Calculated properties

| Compound | Symmetry | System | measured | Theory | V/N [Å³/atom] |
|---|---|---|---|---|---|
| FrPbF₃ | R3c | - | - | B3LYP+SOC | 24.2 |
| atokite (Pd₃Sn) | - | +3% (110) biaxial strain | unstrained Pd3Sn (Pm-3m): volume = 15.71 Å³/atom (diffraction) | r2SCAN | 16.6 |
| Mg₂CdSe₂Te | Cmc2₁ | - | - | r2SCAN+D4 | 28.9 |
| Au₂Cu₂SnSb | I4mm | +2% (001) biaxial strain | - | HSE06 | 18.9 |
| NbMoSi₄ | C2/m | P = 4.5 GPa | - | SevenNet-l3i5 (machine-learned potential) | 13.9 |
| ordered RbCuS₀.₅Se₀.₅ | Amm2 | - | - | LDA | 28.8 |
| Zn₃PI₃ | Pm | - | - | PBEsol | 28.9 |
| ScZrRuIr | F4̄3m | - | - | MS-B86bl | 17.0 |
| TiNbP₂ | P3̄m1 | - | - | MACE-MPA-0 (machine-learned potential) | 15.5 |
| Ag₂SnSe₂Te | Cmc2₁ | - | - | PET-OMat-S (machine-learned potential) | 30.6 |
| LuZrF₆ | Fm3̄m | - | - | SevenNet-0 (machine-learned potential) | 19.4 |
| Cu2HgSnTe4 | I-42m | - | - | PET-MAD-S 1.6 (machine-learned potential) | 30.4 |
| Co₈N | Fm3̄m | - | - | r2SCAN | 10.3 |
| KNa₂H₃ | Immm | - | - | r2SCAN+D4 | 17.0 |
| NbSi | Pnma | - | - | r2SCAN-L | 15.4 |
| Ba2Al3Ag | R-3m | - | - | rev-vdW-DF2 | 26.1 |
| RuPd₂NiGe₂ | P4̄m2 | - | - | HSE06 | 14.3 |
| Nb₈Au | I4/mmm | - | - | r2SCAN+SOC | 17.9 |
| VPd₂ | Immm | uniaxial [001] strain of -0.8% | unstrained VPd2 (Immm): volume = 14.18 Å³/atom (diffraction) | AM05 | 13.7 |
| In₂Al₂NP₃ | Amm2 | -1.5% (001) biaxial strain | - | MACE-MPA-0+D3(BJ) (machine-learned potential) | 19.4 |
| TaNb3P2N2 | Cm | - | - | r2SCAN | 13.5 |
| Mg₂TaAlB₈ | P6/mmm | - | - | AM05 | 9.1 |
| NaAsSe₃ | C2/m | - | - | r2SCAN | 27.5 |
| GaPSe₃Te | P1 | - | - | PBEsol | 26.9 |
| Hg₃PbS₄ | P4̄3m | - | - | MS1 | 28.5 |
| Al₆As₅Sb | P4̄m2 | - | - | r2SCAN | 23.9 |
| YVSe₄ | I4₁/a | - | - | r2SCAN-L | 25.1 |
| CsNaLi2Se2 | P4mm | - | - | r2SCAN | 26.6 |
| CSi₅ | C2/m | - | - | optB88-vdW | 16.7 |
| ordered ScNbSn₀.₇₅Ge₀.₂₅ | I4mm | - | - | HISS+SOC | 20.8 |
| ordered Cd₀.₂Zn₀.₈Se₀.₈Te₀.₂ | R3m | -0.8% (112̄0) biaxial strain | - | HSE06 | 25.1 |
| Mg₂Y₂CuAu₃ | I4mm | - | - | HSE06 | 20.2 |